Formula  Space group  Case  Functional  Mean atomic volume [Å³ per atom]  measured
ditungsten nitride  Pmmn  -  LDA  12  -
Ga₅P₄Sb  Cm  -  HSE06  22  -
In₂BiSbTe₄  P2/m  -  SOGGA  31  -
Bi2VSbO8  I-4  at 10 GPa  mBEEF  12  -
K2CoF2Br2  C2/m  -  HSE06  23  -
lead cadmium tin telluride PbCdSn₂Te₄  P2/m  -  r2SCAN  32  -
LiHf2N3  P-3m1  -  PET-OMAD-S (machine-learned potential)  11  -
InGaPSb  R3m  -  HISS  27  -
Ta4N3  I4/mmm  +0.8% uniaxial strain along [001]  HSE06  12  -
tin lead silicide Sn₃PbSi₂  Imm2  -  HSE06  30  -
A15 V₃Ir  Pm3̄n  uniaxial strain ∥ [001]: -3%  r2SCAN+SOC  13  unstrained V3Ir (Pm-3n): volume = 13.70 Å³/atom (diffraction)
BaIn2S2Se2  Cccm  -  MACE-MPA-0 (machine-learned potential)  31  -
AgCuF6  R-3  -  r2SCAN+D4  12  -
palladium copper gallium phosphide Pd₄CuGaP  P4/mmm  -  r2SCAN-L  15  -
V-Cu compound VCu₃  Pm3̄m  -  SCAN  12  -
Eu-Ag-Zn compound EuAg₂Zn₂  I4/mmm  -  SevenNet-l3i5 (machine-learned potential)  21  -